LDA run on monoclinic AuBO2 (Cc), in the AgBO2 lattice finished: calculated VBM–CBM gap = 0.6 eV
HSE06 run on Pb6SSe5 (C2/m), -1% biaxial strain in the (100) plane finished: calculated VBM–CBM gap = 0.6 eV
HSE06 run on cubic ScWV4 (F-43m) finished: calculated VBM–CBM gap = 0.0 eV
mBJ run on orthorhombic InSe (indium(II) selenide) (Pnnm), in the InS lattice finished: calculated VBM–CBM gap = 0.6 eV [experiment: unstrained InSe (layered bulk crystal, polytype not specified, R3m): band gap 1.35 eV (optical transmission)]
HSE06 run on monoclinic Cu2CdGeSeTe3 (Cm), (001) biaxial strain, ε = +1.5% finished: calculated VBM–CBM gap = 0.7 eV
HISS run on La6InPb3 (Pmm2) (remark: doubtful: it relaxed to a cell whose proportions differ from the given one's by over 8%) finished: calculated VBM–CBM gap = 0.0 eV
TPSSh run on S (Cmcm), at 4 GPa finished: calculated VBM–CBM gap = 1.4 eV [experiment: S (native sulfur, Fddd) at ambient pressure: band gap 2.6 eV (approximate)]
BEEF-vdW run on hexagonal SrCuSn (P6_3/mmc) finished: calculated VBM–CBM gap = 0.0 eV